DFT results

With AM05, we obtain for cubic perovskite CsPbBr3 (+1% biaxial strain in the (111) plane) an energy relative to the unstrained cell of 0.476 meV/atom and a mean in-plane stress, positive in tension of 0.199 GPa. With GGA-PBEsol, we obtain for defect chalcopyrite CdAl2Se4 (I-4) (+1.6% biaxial strain in the (001) plane) a lowest optical phonon at the zone centre (negative if imaginary) of 63.99 cm⁻¹, a mean electronic relative permittivity of 6.445 and a long-wavelength refractive index (mean over directions) of 2.539. With LDA, we obtain for WSn2NbS8 (P3m1) a volume of 19 Å³ per atom. Calculations on CsRbAg2F6 (P4/mmm) (P4/mmm order with 67% unlike pairs) with r²SCAN (remark: doubtful: the cells may differ in a second way, such as a distortion that only some of them made, so their differences needn't come from the stated change) yield a volume of 17 Å³ per atom. When ZnO (P63mc) is measured, the Young's modulus is 123 GPa (298 K, isotropic average from single-crystal elastic constants). When ZnO (hexagonal, P63mc) is measured, the shear modulus is 45 GPa (293 K, polycrystal average from single-crystal data). With PET-MAD-S 1.6 (machine-learned potential), we obtain for zinc-blende ZnO a shear modulus (Hill average) of 39.56 GPa, a Young's modulus (Hill average) of 108.9 GPa and an energy relative to the wurtzite structure of 8.25 meV/atom. Calculations on WC-type NbN (P-6m2) (+1.5% biaxial strain in the (0001) plane) with LDA yield a density of states within about 0.2 eV of the Fermi level of 0.136 states/eV per atom, an energy relative to the unstrained cell of 11.76 meV/atom and a mean in-plane stress, positive in tension of 11.34 GPa. With GGA-PBE, we obtain for Mg2SmCr9 (P4/mbm) a lattice constant a of 8.299 Å and a lattice constant c of 5.143 Å. Calculations on Li2AgCd (F-43m) with PBEsol+D3(BJ) yield a volume of 16 Å³ per atom. As measured, CuAlO2 (R-3m) at ambient pressure has an electronic permittivity of 3.6 (single crystal, along c, refractive index from interference fringes). Calculations on 2H-CuAlO2 (at 4 GPa) with GGA-PBE yield a mean electronic relative permittivity of 5.731. With PET-OMAD-S (machine-learned potential), we obtain for CaGa4 (I4/mmm) a volume of 20 Å³ per atom. Calculations on TiSiO4 (Cmmm) with GGA-PBE yield a calculated smallest direct gap of 1.068 eV. Calculations on Nb2MoSi6 (C222) with TPSS (remark: doubtful: it includes the strain energy of another functional's geometry) yield an energy of formation of -0.6 eV per atom. With GGA-PBEsol, we obtain for WCo2Al (Fm-3m) (spins ferromagnetic) an energy of formation of -0.2 eV per atom. Calculations on MnB2 (P6/mmm) (-1.2% biaxial strain in the (11-20) plane) with MACE-MPA-0 (machine-learned potential) (remark: not the ground state) yield a lowest optical phonon at the zone centre (negative if imaginary) of 386.5 cm⁻¹. Calculations on Zr2Si3C2Ge3 (R3m) with SCAN yield a calculated band gap of 0.0 eV. Calculations on BeCd2ZnSe4 (Pm) (+1.5% biaxial strain in the (100) plane) with GGA-PBE yield a lattice constant a of 6.766 Å, a lattice constant b of 4.150 Å, a lattice constant c of 7.193 Å, a density of 5.057 g/cm³, a mean distance to the nearest neighbour of 2.428 Å and a shortest distance from Cd to its first shell of neighbours of 2.620 Å.